## U4MoCr (P6/mmm)
DFT-LDA results
V/N: 16.5 Å3/atom

## WMoSe2S2 (P-6m2)
r2SCAN+rVV10 results
V/N: 19.3 Å3/atom

## AsKO$_7$P$_2$ (C2/c, No. 15), NM calculation
r2SCAN meta-GGA results
V/N: 14.4 Å3/atom

## BiIn$_3$Te$_2$ (I4/mmm, No. 139)
r2SCAN+rVV10 results
V/N: 29.8 Å3/atom

## Nb3As (Pm-3n)
r2SCAN+rVV10 results
V/N: 16.7 Å3/atom
measured: Nb3As (P42/n): volume 17.22 Å³/atom (diffraction)

## InNi$_4$Sc (F$\bar{4}$3m, No. 216)
r2SCAN meta-GGA results
V/N: 13.3 Å3/atom

## As$_2$Ga$_2$Ge$_2$Mg (R$\bar{3}$m, No. 166)
r2SCAN+rVV10 results
V/N: 21.4 Å3/atom

## Sr2PtP2 (Immm)
r2SCAN+rVV10 results
V/N: 22.8 Å3/atom